Within PET-OMAD-S (machine-learned potential), Ta₂RuAl₃ in R3̄m (remark: without LO-TO splitting) is found to have a highest-frequency Γ mode without LO–TO splitting of 536 cm-1.

BaLa₂TiO₆ in R3 was studied in r2SCAN meta-GGA (remark: without LO-TO splitting), where its highest-frequency Γ mode without LO–TO splitting equals 608 cm-1.

Mo₂Co₃Cu in P6̄m2 was studied in EAM (force field) (remark: without LO-TO splitting), where its highest-frequency Γ mode without LO–TO splitting equals 266 cm-1.

Hf₃CO₂ in Immm (under biaxial strain of -1% in the (001) plane) was studied in CHGNet 0.3.0 (machine-learned potential) (remark: without LO-TO splitting), where its highest-frequency Γ mode without LO–TO splitting equals 598 cm-1.

Within r2SCAN meta-GGA, Ni₅Sn in Cmmm (remark: without LO-TO splitting) is found to have a highest-frequency Γ mode without LO–TO splitting of 260 cm-1.

Within HSE06 hybrid DFT, KO₂Cl in C2/c (remark: without LO-TO splitting) is found to have a highest-frequency Γ mode without LO–TO splitting of 898 cm-1.

Within r2SCAN meta-GGA, Ga2AlB3N2As4 in Cm (remark: without LO-TO splitting) is found to have a highest-frequency Γ mode without LO–TO splitting of 917 cm-1.

Within DFT (PBEsol), manganese hexafluorotitanate (MnTiF₆) in Fm3̄m (ε = +2% along [111], all other strain components zero) (remark: without LO-TO splitting) is found to have a highest-frequency Γ mode without LO–TO splitting of 603 cm-1.

Within r2SCAN+D3(BJ)-ATM, ZnHfO3 in R3c (remark: without LO-TO splitting) is found to have a highest-frequency Γ mode without LO–TO splitting of 763 cm-1.

GaAlB₂N₄ in Pm was studied in PET-OMAD-S (machine-learned potential) (remark: without LO-TO splitting), where its highest-frequency Γ mode without LO–TO splitting equals 1005 cm-1.

MgSc₂O₄ in Fd3̄m was studied in DFT (PBEsol) (remark: without LO-TO splitting), where its highest-frequency Γ mode without LO–TO splitting equals 617 cm-1.

Within SevenNet-l3i5 (machine-learned potential), BaCuF₄ in P4/mbm (remark: without LO-TO splitting) is found to have a highest-frequency Γ mode without LO–TO splitting of 472 cm-1.

V₂AuC in R3m was studied in DFT (PBEsol) (remark: without LO-TO splitting), where its highest-frequency Γ mode without LO–TO splitting equals 736 cm-1.

rhombohedral arsenic (ε = -3% along [112̄0], all other strain components zero) was studied in DFT-LDA (remark: without LO-TO splitting), where its highest-frequency Γ mode without LO–TO splitting equals 230 cm-1. Experimentally, unstrained As (A7, R-3m) has a highest zone-centre phonon of 257 cm⁻¹ (A1g mode, approximate, Raman spectroscopy).

Within PET-OMAD-S (machine-learned potential), Li2MgHgBi2 in P-4m2 (remark: without LO-TO splitting) is found to have a highest-frequency Γ mode without LO–TO splitting of 280 cm-1.

Within r2SCAN meta-GGA, Sn₄Te₃Se in C2 (remark: without LO-TO splitting) is found to have a highest-frequency Γ mode without LO–TO splitting of 123 cm-1.

TiIrCu4 in F-43m was studied in PET-MAD-S 1.6 (machine-learned potential) (remark: without LO-TO splitting), where its highest-frequency Γ mode without LO–TO splitting equals 391 cm-1.

Within PBE0, Mg₂Zr₃O₈ in C2/m (remark: without LO-TO splitting) is found to have a highest-frequency Γ mode without LO–TO splitting of 676 cm-1.

Within r2SCAN meta-GGA, tetragonal barium peroxide in I4/mmm (-2% [100] uniaxial strain) (remark: without LO-TO splitting) is found to have a highest-frequency Γ mode without LO–TO splitting of 910 cm-1. Experimentally, unstrained BaO2 (I4/mmm) has a highest zone-centre phonon of 843 cm⁻¹ (powder, Raman).

MoPtAl₂ in P4/mmm (under biaxial strain of -2% in the (001) plane) was studied in PET-MAD-S 1.6 (machine-learned potential) (remark: without LO-TO splitting), where its highest-frequency Γ mode without LO–TO splitting equals 393 cm-1.

ZrSn₂O₆ in P3̄1m was studied in PET-OMAD-S (machine-learned potential) (remark: without LO-TO splitting), where its highest-frequency Γ mode without LO–TO splitting equals 690 cm-1.

La₃Y₃Bi₃Te₂Se in Cm (at p = 3 GPa) was studied in r2SCAN meta-GGA (remark: without LO-TO splitting), where its highest-frequency Γ mode without LO–TO splitting equals 170 cm-1.

Within r2SCAN meta-GGA, Hf₂Cr₃Mn in R3̄m (+1.2% [112̄0] uniaxial strain) (remark: without LO-TO splitting) is found to have a highest-frequency Γ mode without LO–TO splitting of 350 cm-1.

L12 CoPt₃ (under +2.4% shear between [110] and [001]) was studied in DFT (PBEsol) (remark: without LO-TO splitting), where its highest-frequency Γ mode without LO–TO splitting equals 208 cm-1.

Ca2AsPS6 in R3 was studied in rev-vdW-DF2 (remark: without LO-TO splitting), where its highest-frequency Γ mode without LO–TO splitting equals 535 cm-1.

Cu₂RhAl₃ in Cmmm was studied in HSE06 hybrid DFT (remark: without LO-TO splitting), where its highest-frequency Γ mode without LO–TO splitting equals 335 cm-1.

indium vanadate (InVO₄) in I4₁/a (cell parameters taken from ScVO₄) was studied in r2SCAN+D3(BJ) (remark: without LO-TO splitting), where its highest-frequency Γ mode without LO–TO splitting equals 866 cm-1. Measurements on unstrained InVO4 (Cmcm) find a highest zone-centre phonon of 918 cm⁻¹ (Raman).

VPd₇ in I4/mmm (-1% [110] uniaxial strain) was studied in MEAM (force field) (remark: without LO-TO splitting), where its highest-frequency Γ mode without LO–TO splitting equals 252 cm-1.

Within DFT (PBEsol), AgCuCdSiTe₄ in I4̄ (remark: without LO-TO splitting) is found to have a highest-frequency Γ mode without LO–TO splitting of 343 cm-1.

LaIrCuZn in R3m (cell parameters taken from SrIrCuZn) was studied in r2SCAN meta-GGA (remark: without LO-TO splitting), where its highest-frequency Γ mode without LO–TO splitting equals 222 cm-1.

Within PET-OMat-S (machine-learned potential), strontium thioaluminate (SrAl₂S₄) in I422 (remark: without LO-TO splitting) is found to have a highest-frequency Γ mode without LO–TO splitting of 498 cm-1.

Within HSE06 hybrid DFT, monteponite (cadmium oxide) (remark: without LO-TO splitting) is found to have a highest-frequency Γ mode without LO–TO splitting of 249 cm-1. Experiment gives it a highest zone-centre phonon of 262 cm⁻¹ (rocksalt, infrared measurements).